Simulation summary

1. YHfGe (yttrium hafnium germanide) (P4/nmm), neutral vacant Y site, supercell of 24 atoms: DFT (r2SCAN) average displacement of first-nearest-neighbor atoms away from the defect site 0.099 Å, largest displacement magnitude among host-lattice atoms 0.194 Å
2. Ti2In (Cmcm): DFT (r2SCAN) ΔHf -0.21 eV/atom
3. HfCrPt6 intermetallic (P4/mmm), Nb atom occupying a Hf lattice site, 1 out of 4: HSE12s average DOS within approximately ±0.4 eV of the Fermi level 0.413 states/eV per atom, spin polarization near the Fermi level -16.67 %, total spin magnetic moment of the cell 18.26 Bohr magnetons, largest on-site spin moment 3.591 Bohr magnetons
4. Y6S3Te2Se4 (P1): rev-vdW-DF2 computed Eg 1.65 eV
5. Ca2MgAu intermetallic (P4/mmm): DFT (r2SCAN) ΔHf -0.45 eV/atom
6. ordered HfS0.2Se1.6Te0.2 (Cm), isolated sheet, 2 monolayers: rVV10 electron affinity (EA) 5.08 eV
7. (100) AcZnAsO surface (P4/nmm), 4.1 Å thick film: HSEsol (remark: doubtful: it includes the strain energy of another functional's geometry) surface energy σ 0.85 J/m2
8. La6IrCo (P-1): PBEsol+DMFT largest paramagnetic-state d-shell local moment at long times 0.062 Bohr magnetons, highest instantaneous on-site magnetic moment of the d electrons 1.396 Bohr magnetons, quasi-particle mass in units of the bare band mass 1.023
9. YRuO3 (yttrium ruthenium oxide) (Pnma), (001) surface plane, 5.1 Å thick film: HSEsol (remark: doubtful: this k-mesh is coarse for a metal) electron affinity (EA) 3.98 eV
10. zincite (zinc oxide), Rh atom occupying a Zn lattice site, 1 out of 18: mBJ total spin magnetic moment of the cell 3 Bohr magnetons, largest on-site spin moment 2.313 Bohr magnetons
11. HfFe4Ge2 (hafnium iron germanide) (P42/mnm): DFT-PBEsol frequency of the lowest Γ-point optical mode (negative values denote imaginary frequencies) 79.18 cm-1
12. Ti3Pd7 (C2/m): DFT (r2SCAN) cell volume per atom 14.9 Å³ per atom
13. (100) ordered Cd0.6Zn0.4Se0.4Te0.6 surface (Imm2), 4.3 Å thick film: hybrid DFT (HSE06) mean nearest-neighbor separation 2.575 Å, separation of the film's two opposite outermost atomic planes 3.097 Å, minimum distance between any two atoms 2.377 Å
14. silica (P1), Be atom occupying a Si lattice site (site 2 of 4), 1 out of 8: DFT-PBEsol computed largest gap near EF 5.060 eV, computed E_LUMO − E_HOMO 0.142 eV; vs observed: SiO2 (P3221): optical gap 8.5 eV (the onset of absorption, not the exciton's peak, at 80 K, by optical absorption, on a single crystal)
15. Rh6B2Sn3Bi2 (P-62m), Fe atom occupying a Rh lattice site, 1 out of 12: PET-OMat-S (machine-learned potential) substitutional energy 1.20 eV
16. PdNiSn2 intermetallic (P-3m1), (10-10) surface plane, 13.9 Å thick film: DFT (LDA) work function 4.47 eV